Within PBEsol, RbLaIn₂Cl₆ (R3) (under biaxial strain of +0.8% in the (10-10) plane) (remark: without LO-TO splitting) is found to have a highest zone-center phonon of 240 cm⁻¹.
Within r2SCAN+rVV10, NbMoSeTe₃ (P3m1) (under biaxial strain of -3% in the (0001) plane) (remark: without LO-TO splitting) is found to have a highest zone-center phonon of 297 cm⁻¹.
Within PBEsol, Al4N3P (P-43m) (at 4 GPa) (remark: without LO-TO splitting) is found to have a highest zone-center phonon of 584 cm⁻¹.
Sn2Si3C4Ge (R3m) (at 4.5 GPa) was studied in PBEsol (remark: without LO-TO splitting), where its highest zone-center phonon equals 843 cm⁻¹.
Ti₂AgB₂ (Cmmm) was studied in r2SCAN (remark: without LO-TO splitting), where its highest zone-center phonon equals 892 cm⁻¹.
W2Cr3Fe (Amm2) was studied in r2SCAN (remark: without LO-TO splitting), where its highest zone-center phonon equals 325 cm⁻¹.
InAl₂BN₄ (P-42m) (uniaxial strain ε = +3.6% along [001]) was studied in PBEsol (remark: without LO-TO splitting), where its highest zone-center phonon equals 729 cm⁻¹.
Within HSE06, B19 TiAu (Pmma) (+1.5% biaxial strain in the (001) plane, other dimensions held) (remark: without LO-TO splitting) is found to have a highest zone-center phonon of 213 cm⁻¹.
AgIn2AsS2 (I-4m2) (at 1 GPa) was studied in r2SCAN (remark: without LO-TO splitting), where its highest zone-center phonon equals 301 cm⁻¹.
Within r2SCAN, ordered Ta₁.₅Nb₂.₅Pt (Amm2) (remark: without LO-TO splitting) is found to have a highest zone-center phonon of 234 cm⁻¹.
yttrium fluorosulfide (P6₃mc) was studied in r2SCAN (remark: without LO-TO splitting), where its highest zone-center phonon equals 337 cm⁻¹.
ScPtCuIn (F-43m) was studied in BEEF-vdW (remark: without LO-TO splitting), where its highest zone-center phonon equals 209 cm⁻¹.
Within PBEsol, Ru₂CoAl₄ (R-3m) (uniaxial ε_[11-20] = +2%, ε_⊥ = 0) (remark: without LO-TO splitting) is found to have a highest zone-center phonon of 346 cm⁻¹.
Within PBEsol, ordered BeS₀.₅Se₀.₅ (I-42d) (uniaxial strain ε = +0.8% along [100]) (remark: without LO-TO splitting) is found to have a highest zone-center phonon of 633 cm⁻¹.
nickel diselenide (P-3m1) was studied in r2SCAN+D3(BJ) (remark: without LO-TO splitting), where its highest zone-center phonon equals 277 cm⁻¹.
Within r2SCAN, AlB₂N₃ (P3m1) (remark: without LO-TO splitting) is found to have a highest zone-center phonon of 1176 cm⁻¹.
Within r2SCAN, MgP4 (P21/c) (at 7.5 GPa) (remark: without LO-TO splitting) is found to have a highest zone-center phonon of 519 cm⁻¹.
MgLa₃Y₂ (P4/mmm) (uniaxial strain ε = +0.75% along [110]) was studied in PBEsol (remark: without LO-TO splitting), where its highest zone-center phonon equals 197 cm⁻¹.
Within PET-OMat-S (machine-learned potential), CoAu₂CuSn₂ (Immm) (uniaxial strain ε = +0.75% along [100]) (remark: not the ground state; without LO-TO splitting) is found to have a highest zone-center phonon of 183 cm⁻¹.
Within PBEsol, NbZr₂C (Cmcm) (under biaxial strain of +2% in the (010) plane) (remark: without LO-TO splitting) is found to have a highest zone-center phonon of 485 cm⁻¹.
Within HSE06, Cs₂MoOF₅ (I4mm) (remark: without LO-TO splitting) is found to have a highest zone-center phonon of 990 cm⁻¹.
Within rVV10, HfPt₃S₈ (P-3m1) (under biaxial strain of -3% in the (0001) plane) (remark: without LO-TO splitting) is found to have a highest zone-center phonon of 336 cm⁻¹.
TiNbMoAl (P4mm) was studied in r2SCAN (remark: without LO-TO splitting), where its highest zone-center phonon equals 314 cm⁻¹.
ordered Cs₀.₇₅Rb₀.₂₅Br (Cmmm) (uniaxial strain ε = +3% along [001]) was studied in r2SCAN (remark: without LO-TO splitting), where its highest zone-center phonon equals 86 cm⁻¹.
Within LDA, ordered Si₀.₅Ge₀.₅ (P3m1) (remark: without LO-TO splitting) is found to have a highest zone-center phonon of 411 cm⁻¹. In the lab, Si0.5Ge0.5 (diamond-type random alloy, Fd-3m) shows a highest zone-centre phonon of 490 cm⁻¹ (film, 300 K, Raman scattering).
Within SevenNet-0 (machine-learned potential), WCo2Ni (I4/mmm) (remark: without LO-TO splitting) is found to have a highest zone-center phonon of 231 cm⁻¹.
RhRu (Pm-3m) (lattice fixed to that of RhAl) was studied in HSE12 (remark: without LO-TO splitting), where its highest zone-center phonon equals 180 cm⁻¹.
Within PBEsol, GaSiP (R3m) (remark: without LO-TO splitting) is found to have a highest zone-center phonon of 501 cm⁻¹.
PbWF₆ (Fm-3m) was studied in PET-MAD-S 1.6 (machine-learned potential) (remark: without LO-TO splitting), where its highest zone-center phonon equals 601 cm⁻¹.
Within HSEsol, Mg₃La (Pm-3m) (remark: without LO-TO splitting) is found to have a highest zone-center phonon of 199 cm⁻¹.
Within HSE06, Mg3MoP4 (Pmn21) (-1% uniaxial strain along [100]) (remark: without LO-TO splitting) is found to have a highest zone-center phonon of 437 cm⁻¹.
ordered AlAs₀.₂Sb₀.₈ (R3m) (pressure: 3 GPa) was studied in HSEsol (remark: without LO-TO splitting), where its highest zone-center phonon equals 385 cm⁻¹.